| Crystal | Space group | System | Functional | Remark | Result | experiment |
|---|---|---|---|---|---|---|
| Al₃B₃N₄As₂ | No. 156 | fixed Al₃B₃N₄P₂ cell | optB88-vdW | - | density of states within about 0.4 eV of the Fermi energy 0.126 states/eV per atom | - |
| sodium titanium tungsten oxide (Na₂TiWO₆) | No. 123 | - | r2SCAN | - | density of states within about 0.2 eV of the Fermi energy 0.065 states/eV per atom | - |
| fluorite-type CoSi2 | Fm-3m | - | PET-OMat-S (machine-learned potential) | - | modulus of rigidity (Hill average) 80.16 GPa; Hill Young's modulus EH 209.2 GPa; single-crystal elastic constant C11 255.0 GPa; single-crystal elastic constant C12 139.9 GPa; single-crystal elastic constant C44 100.1 GPa; Hill-averaged Poisson ratio 0.304 | Young's modulus 160 GPa, C11 225 GPa (single crystal, 298 K, ultrasonic), C12 138 GPa (single crystal, 298 K, ultrasonic), C44 84 GPa (single crystal, 298 K, ultrasonic) |
| ScLaB₂Se₆ | No. 148 | - | MACE-MPA-0 (machine-learned potential) | - | volume per atom 26 Å3/atom | - |
| VSSe | P-3m1 | - | PBE+D3(BJ) | - | mass per unit volume 4.999 g cm⁻³; mean NN distance 2.384 Å; unit-cell edge length a 3.212 Å; lattice parameter c 12.04 Å; avg. NN distance at the V site (6 neighbors) 2.410 Å | - |
| copper bismuth oxide (CuBiO₂) | No. 71 | -0.75% biaxial strain parallel to (010) | HSE06 | - | calculated direct band gap 1.707 eV | - |
| LuAuSn | F-43m | at 3 GPa | PBE+SOC | - | density of states within about 0.2 eV of the Fermi energy 0.087 states/eV per atom | - |
| TaO2Cl | P4/mmm | - | PBE | - | mass per unit volume 5.461 g cm⁻³; mean NN distance 2.082 Å; unit-cell edge length a 3.886 Å; lattice parameter c 5.001 Å; avg. NN distance at the Cl site (2 neighbors) 2.500 Å | - |
| PdAuSn8 | C222 | -1.5% biaxial strain in the (100) plane | PBE | - | volume per atom 25 Å3/atom | - |
| Pt₂SSe₃ | - | atomically thin sheet, in-plane strain: +2.4%, biaxial | PBE | - | strain energy per atom 13.09 meV per atom; average in-plane stress (tensile positive) 2.135 N/m | - |
| FeCoNi2 | Pmm2 | -3% biaxial strain in the (001) plane, other dimensions held | PBE | - | density of states within about 0.2 eV of the Fermi energy 0.694 states/eV per atom; electron spin polarization in an energy window around EF -48.15 %; max. atomic spin moment ms 2.663 μB | - |
| barium tantalum osmium oxide (Ba₂TaOsO₆) | No. 123 | - | MACE-MPA-0 (machine-learned potential) | without LO-TO splitting | top zone-centre optical mode 587 1/cm | - |
| Co | No. 227 | - | LDA | - | volume per atom 10 Å3/atom | Co (Fm-3m): volume 11.17 Å³/atom (diffraction) |
| Pb₂P₂O₇ | No. 14 | +1.5% biaxial strain parallel to (001) | PBE | - | volume per atom 17 Å3/atom | unstrained Pb2P2O7 (P-1): volume 13.86 Å³/atom (diffraction) |
| Sc₂BeP₂S | No. 187 | under an applied pressure of 6 GPa | SCAN | - | average electron effective mass 0.55 m0 | - |
| titanium vanadium oxide (TiVO₄) | No. 113 | -2% strain applied along the [001] axis | r2SCAN | - | density of states within about 0.4 eV of the Fermi energy 0.343 states/eV per atom; electron spin polarization in an energy window around EF 99.12 %; max. atomic spin moment ms 0.786 μB | - |
| calcium iron hydride (CaFeH₃) | No. 221 | - | SevenNet-l3i5 (machine-learned potential) | - | volume per atom 9 Å3/atom | - |
| hafnium niobium nitride (HfNb₂N₃) | No. 139 | +2% strain applied along the [001] axis | PET-MAD-S 1.6 (machine-learned potential) | - | volume per atom 11 Å3/atom | - |
| intermetallic NbAl₂ | No. 139 | - | r2SCAN | - | density of states within about 0.2 eV of the Fermi energy 0.618 states/eV per atom; average electron speed at the Fermi level 5.058 10⁵ m/s | - |
| chromium niobium hafnium nitride (CrNbHfN₃) | No. 156 | - | PET-OMat-S (machine-learned potential) | not the ground state | formation energy from the elements -1.1 eV per atom | - |
| Ni4AuCuSn2 | R-3m | - | BLYP | - | density of states within about 0.2 eV of the Fermi energy 0.598 states/eV per atom | - |
| intermetallic SmLaRh₂Cu₂ | No. 44 | - | PBEsol | - | density of states within about 0.2 eV of the Fermi energy 1.925 states/eV per atom; electron spin polarization in an energy window around EF 72.67 %; max. atomic spin moment ms 5.406 μB | - |
| barium strontium zirconium oxide (BaSrZr₂O₆) | No. 25 | - | r²SCAN+rVV10 | - | calculated band gap 3.7 eV | - |
| vanadium titanium niobium oxide (VTiNbO₆) | No. 8 | - | MACE-MPA-0 (machine-learned potential) | - | lowest zone-centre optic mode frequency (negative when imaginary) -74.91 1/cm | - |